Nb2CSe2 in C2/m was studied in BEEF-vdW, where its density of states within about 0.4 eV of the Fermi energy equals 0.247 states/eV per atom.
tetragonal Mg5CdZn4Sn2 in I4/mmm (biaxially strained by +2.4% in the (001) plane, cell otherwise fixed) was studied in r²SCAN+D3(BJ), where its density of states within about 0.4 eV of the Fermi energy equals 0.330 states/eV per atom, its energy difference ΔE with respect to the unstrained lattice equals 7.766 meV/atom and its mean in-plane normal stress in the tension-positive convention equals 2.765 GPa.
B7N4Sb3 in I-4m2 was studied in DFT-r2SCAN, where its density of states within about 0.4 eV of the Fermi energy equals 0.188 states/eV per atom.
Cr3ReFe2Al2 in Fmmm was studied in DFT-r2SCAN, where its density of states within about 0.4 eV of the Fermi energy equals 0.853 states/eV per atom, its Voigt–Reuss–Hill shear modulus equals 137.5 GPa, its Young's modulus (Voigt–Reuss–Hill average) equals 348.4 GPa, its maximum phonon frequency at Γ (simulation cell) equals 443.6 1/cm, its νH equals 0.267 and its longitudinal sound velocity vl (polycrystalline) equals 6.998 km s⁻¹.
rhombohedral MgNbN2 in R-3m was studied in DFT-r2SCAN, where its density of states within about 0.4 eV of the Fermi energy equals 0.336 states/eV per atom.
GaBiS2 in P2/c was studied in HSEsol, where its density of states within about 0.4 eV of the Fermi energy equals 0.090 states/eV per atom.
Within DFT-PBEsol, Zr4Mo4Al3Ga in Amm2 (+2.4% biaxial strain in the (001) plane, other dimensions held) is found to have a density of states within about 0.4 eV of the Fermi energy of 0.560 states/eV per atom and a mean in-plane normal stress in the tension-positive convention of 7.755 GPa.
Ti2MoZr6N3 in C2/m (-3% uniaxial strain along [010], other dimensions held) was studied in DFT-HSE06, where its density of states within about 0.4 eV of the Fermi energy equals 0.507 states/eV per atom, its energy difference ΔE with respect to the unstrained lattice equals 9.935 meV/atom and its uniaxial stress (+ tensile, − compressive) equals -6.267 GPa.
Ta3Li2 in I4/mmm was studied in LDA (VWN), where its density of states within about 0.4 eV of the Fermi energy equals 0.775 states/eV per atom.
trigonal Sn7Ge3PbSi in P3m1 (at a pressure of 4.5 GPa) was studied in vdW-DF3-opt2, where its density of states within about 0.4 eV of the Fermi energy equals 0.101 states/eV per atom.
Within DFT-PBEsol, trigonal Pb5Ge4Si3 in P3m1 (keeping the Sn5Ge4Si3 lattice) is found to have a density of states within about 0.4 eV of the Fermi energy of 0.301 states/eV per atom.
WPt2Cu in Cmmm was studied in DFT-HSE06, where its density of states within about 0.4 eV of the Fermi energy equals 0.334 states/eV per atom.
Within optPBE-vdW, trigonal AlAu2Cu9 in P-3m1 is found to have a density of states within about 0.4 eV of the Fermi energy of 0.322 states/eV per atom.
Within DFT-r2SCAN, Y6P3Te2S in C2/m is found to have a density of states within about 0.4 eV of the Fermi energy of 0.333 states/eV per atom, a maximum phonon frequency at Γ (simulation cell) of 319.2 1/cm and an alloy formation enthalpy from the R-3m parent compounds Y2PTe and Y2PS of 31.70 meV/atom.
orthorhombic Hf2TiCoV4Ge4 in Amm2 was studied in r²SCAN+rVV10, where its density of states within about 0.4 eV of the Fermi energy equals 0.670 states/eV per atom.
Within PBEsol+SOC, orthorhombic FePt2Ni in Cmmm is found to have a density of states within about 0.4 eV of the Fermi energy of 1.011 states/eV per atom, a maximum site-projected spin moment of 3.135 μB and a largest orbital moment magnitude on any atom of 0.086 μB.
trigonal Sn2GeSi9 in P3m1 (uniaxially strained by +2.4% along [0001]) was studied in DFT-r2SCAN, where its density of states within about 0.4 eV of the Fermi energy equals 0.117 states/eV per atom, its energy difference ΔE with respect to the unstrained lattice equals 7.151 meV/atom and its uniaxial stress (+ tensile, − compressive) equals 4.112 GPa.
Mn4Rh4Bi3Sb in P-43m was studied in DFT-PBEsol, where its density of states within about 0.4 eV of the Fermi energy equals 0.679 states/eV per atom, its spin polarization P close to the Fermi level equals 9.96 %, its Voigt–Reuss–Hill shear modulus equals 28.99 GPa, its Young's modulus (Voigt–Reuss–Hill average) equals 80.24 GPa, its maximum phonon frequency at Γ (simulation cell) equals 209.5 1/cm and its maximum site-projected spin moment equals 3.750 μB.
CaYCo2Ge2 in C2/m was studied in DFT-PBEsol, where its density of states within about 0.4 eV of the Fermi energy equals 0.820 states/eV per atom.
monoclinic HfZr3GeSi in C2 was studied in rev-vdW-DF2, where its density of states within about 0.4 eV of the Fermi energy equals 0.561 states/eV per atom and its alloy formation enthalpy from the I422 parent compounds Hf4GeSi and Zr4GeSi equals -2.032 meV/atom.
VGe2 in P6222 was studied in r²SCAN-L, where its density of states within about 0.4 eV of the Fermi energy equals 0.525 states/eV per atom.
orthorhombic CrIr2Zn in Cmmm was studied in LDA (VWN), where its density of states within about 0.4 eV of the Fermi energy equals 0.738 states/eV per atom.
orthorhombic Sr2IrPtCN in F222 was studied in HISS, where its density of states within about 0.4 eV of the Fermi energy equals 0.215 states/eV per atom.
Within r²SCAN+SOC, hexagonal aluminium diboride in P6/mmm is found to have a density of states within about 0.4 eV of the Fermi energy of 0.117 states/eV per atom.
orthorhombic Mg2CuPt3Zn6 in Imm2 was studied in r²SCAN+SOC, where its density of states within about 0.4 eV of the Fermi energy equals 0.312 states/eV per atom and its alloy formation enthalpy from the P6/mmm parent compounds MgPt2Zn3 and MgCu2Zn3 equals -19.45 meV/atom.
Within vdW-DF3-opt1, tetragonal ordered V2Se0.75S0.25 in I4mm is found to have a density of states within about 0.4 eV of the Fermi energy of 0.782 states/eV per atom and an alloy formation enthalpy from the P4/nmm parent compounds V2S and V2Se of 0.457 meV/atom.
Mg4Mn4Sn3Ge in I4mm was studied in DFT-PBEsol, where its density of states within about 0.4 eV of the Fermi energy equals 0.591 states/eV per atom, its spin polarization P close to the Fermi level equals -20.97 %, its Voigt–Reuss–Hill shear modulus equals 33.92 GPa, its Young's modulus (Voigt–Reuss–Hill average) equals 88.68 GPa, its stiffness matrix element C11 equals 148.1 GPa and its stiffness matrix element C12 equals 41.24 GPa.
Within DFT-HSE06, orthorhombic NbVSe5 in Pnma is found to have a density of states within about 0.4 eV of the Fermi energy of 0.260 states/eV per atom.
Within DFT-r2SCAN, cubic InGeSb in P213 (keeping the AuGeSb lattice) is found to have a density of states within about 0.4 eV of the Fermi energy of 0.524 states/eV per atom.
CoSn2 in I4/mcm was studied in DFT-HSE06, where its density of states within about 0.4 eV of the Fermi energy equals 0.311 states/eV per atom and its maximum phonon frequency at Γ (simulation cell) equals 236.7 1/cm.
orthorhombic manganese diboride in Cmmm was studied in HISS (remark: not the ground state; doubtful: it relaxed to a cell whose proportions differ from the given one's by over 8%), where its density of states within about 0.4 eV of the Fermi energy equals 0.185 states/eV per atom, its spin polarization P close to the Fermi level equals 18.40 % and its maximum site-projected spin moment equals 4.153 μB. As measured, MnB2 (P6/mmm) has an ordered moment of 2.6 μB (powder, for Mn, neutron diffraction).
La4PdPtSi6 in C2 was studied in DFT-r2SCAN, where its density of states within about 0.4 eV of the Fermi energy equals 0.435 states/eV per atom, its maximum phonon frequency at Γ (simulation cell) equals 392.4 1/cm and its alloy formation enthalpy from the Imm2 parent compounds La2PdSi3 and La2PtSi3 equals -0.723 meV/atom.